ZnV2O6 (C2) (at 10 GPa) was studied in PBEsol, where its volume equals 10.0 Å³ per atom. In experiments on ZnV2O6 (C2) at ambient pressure, the volume is 11.07 Å³/atom (diffraction).
Within MS2, trigonal Se (P3121) is found to have a volume of 29.4 Å³ per atom. In experiments on Se (P3121), the volume is 26.10 Å³/atom (diffraction).
Within PBE+D3(BJ), Al3 B3 N4 P2 (Amm2) is found to have a volume of 13.0 Å³ per atom.
As2 Ge1 Zn1 (P$\bar{4}$m2) was studied in PBE, where its volume equals 23.5 Å³ per atom. When As2 Ge1 Zn1 (I-42d) is measured, the volume is 22.40 Å³/atom (diffraction).
Cr1 N1 (I4/mmm) was studied in SevenNet-0 (machine-learned potential), where its volume equals 9.0 Å³ per atom. Experiment gives Cr1 N1 (Fm-3m) a volume of 8.92 Å³/atom (diffraction).
Ge1 Pb1 Si4 (P3m1) was studied in PBE, where its volume equals 24.0 Å³ per atom.
Within r2SCAN, Sb2 Sr1 Zn2 (P$\bar{3}$m1) (-3% strain applied along the [11$\bar{2}$0] axis) is found to have a volume of 26.8 Å³ per atom. Experiment gives unstrained Sb2 Sr1 Zn2 (P-3m1) a volume of 27.06 Å³/atom (diffraction).
Mo1 Ti1 (Cmmm) (+1% strain applied along the [001] axis) was studied in EAM (force field) (remark: doubtful: it relaxed to a cell whose proportions differ from the given one's by over 8%), where its volume equals 16.6 Å³ per atom.